compound & space group & system & theory & remark & result & measured \\
\hline
orthorhombic HfSi4TaTi2 & No. 47 & -1% (001) biaxial strain & GGA-PBEsol & - & density of states within about 0.2 eV of the Fermi level 0.527 states/eV per atom; energy relative to the unstrained cell 1.741 meV/atom; mean in-plane stress, positive in tension -1.671 GPa & - \\
tetragonal NbO4W & No. 119 & - & GGA-PBEsol & - & density of states within about 0.2 eV of the Fermi level 0.234 states/eV per atom; shear modulus (Hill average) 111.8 GPa; Young's modulus (Hill average) 286.8 GPa; elastic constant C11 751.8 GPa; elastic constant C12 97.96 GPa; elastic constant C13 35.67 GPa & - \\
MoNbS4 & - & isolated sheet & GGA-PBE & - & density of states within about 0.2 eV of the Fermi level 0.487 states/eV per atom & - \\
211 MAX phase AlCNb2 & - & at a pressure of 6 GPa & GGA-PBEsol & - & density of states within about 0.2 eV of the Fermi level 0.386 states/eV per atom & - \\
tetragonal AlCo2Ti & No. 123 & - & GGA-PBE & - & density of states within about 0.2 eV of the Fermi level 0.535 states/eV per atom; mean Fermi velocity 3.101 10⁵ m/s; spin polarisation near the Fermi level 49.65 %; largest spin moment on one atom 0.630 μB & AlCo2Ti (Fm-3m): ordered moment 0.35 μB (for Co) \\
cubic CsNbO6SrW & No. 216 & - & TPSS & - & density of states within about 0.2 eV of the Fermi level 0.244 states/eV per atom & - \\
rhombohedral C3Hf2Si3Sn2 & No. 160 & - & r2SCAN meta-GGA & - & density of states within about 0.2 eV of the Fermi level 0.456 states/eV per atom & - \\
CrMnO4 & Cmmm & at 15 GPa & r2SCAN meta-GGA & - & density of states within about 0.2 eV of the Fermi level 0.202 states/eV per atom; spin polarisation near the Fermi level -97.41 %; largest spin moment on one atom 2.565 μB & - \\
rhombohedral Ga2GeTe4 & No. 166 & +2.4% biaxial strain in (0001), no Poisson relaxation & rev-vdW-DF2 & - & density of states within about 0.2 eV of the Fermi level 0.404 states/eV per atom; mean in-plane stress, positive in tension 2.189 GPa & - \\
trigonal Ge2Te5V2 & No. 164 & in the unit cell of Ge2Sb2Te5 & rev-vdW-DF2 & doubtful & density of states within about 0.2 eV of the Fermi level 0.631 states/eV per atom & - \\
β-AlLi & - & at a pressure of 5 GPa & r2SCAN meta-GGA & - & density of states within about 0.2 eV of the Fermi level 0.122 states/eV per atom; melting point 1244 K & AlLi (Fd-3m) at ambient pressure: melting point 973 K \\
trigonal Al2CGeMg & No. 156 & at a pressure of 4.5 GPa & WC & - & density of states within about 0.2 eV of the Fermi level 0.161 states/eV per atom & - \\
tetragonal CoFe3MnNi & No. 99 & in the unit cell of Fe3CoPdNi & GGA-PBE & - & density of states within about 0.2 eV of the Fermi level 1.203 states/eV per atom; spin polarisation near the Fermi level -2.50 %; largest spin moment on one atom 2.742 μB & - \\
CuFeOSe & P4/nmm & on the lattice of CuFeOS & rev-vdW-DF2 & - & density of states within about 0.2 eV of the Fermi level 0.886 states/eV per atom; spin polarisation near the Fermi level -9.73 %; largest spin moment on one atom 3.559 μB & - \\
tetragonal Co6NbTa & No. 123 & - & r2SCAN meta-GGA & - & density of states within about 0.2 eV of the Fermi level 0.878 states/eV per atom & - \\
tetragonal Ag6InSn & No. 123 & - & LAK & - & density of states within about 0.2 eV of the Fermi level 0.285 states/eV per atom & - \\
VSiCSn & Pmm2 & - & rSCAN & not the ground state; doubtful & density of states within about 0.2 eV of the Fermi level 0.690 states/eV per atom; mean Fermi velocity 2.436 10⁵ m/s & - \\
trigonal HfTe2 & No. 164 & - & WC & - & density of states within about 0.2 eV of the Fermi level 0.306 states/eV per atom; mean Fermi velocity 5.227 10⁵ m/s & - \\
rhombohedral RhRu & No. 166 & - & PW91 & - & density of states within about 0.2 eV of the Fermi level 0.999 states/eV per atom; mean Fermi velocity 6.257 10⁵ m/s & - \\
orthorhombic HfSi2Ta & No. 59 & - & GGA-PBE & - & density of states within about 0.2 eV of the Fermi level 0.413 states/eV per atom & - \\
trigonal AlCCrTi & No. 164 & - & r2SCAN meta-GGA & - & density of states within about 0.2 eV of the Fermi level 0.426 states/eV per atom & - \\
tetragonal CuInSn & No. 107 & - & DFT-LDA & doubtful & density of states within about 0.2 eV of the Fermi level 0.471 states/eV per atom; mean Fermi velocity 9.964 10⁵ m/s & - \\
NiSi2 & Fm-3m & - & GGA-PBE & - & density of states within about 0.2 eV of the Fermi level 0.304 states/eV per atom; mean Fermi velocity 6.851 10⁵ m/s & - \\
cubic BaNb2O6Pb & No. 225 & - & r2SCAN meta-GGA & - & density of states within about 0.2 eV of the Fermi level 0.327 states/eV per atom; shear modulus (Hill average) 67.73 GPa; Young's modulus (Hill average) 181.6 GPa; elastic constant C11 338.3 GPa; elastic constant C12 115.5 GPa; elastic constant C44 47.97 GPa & - \\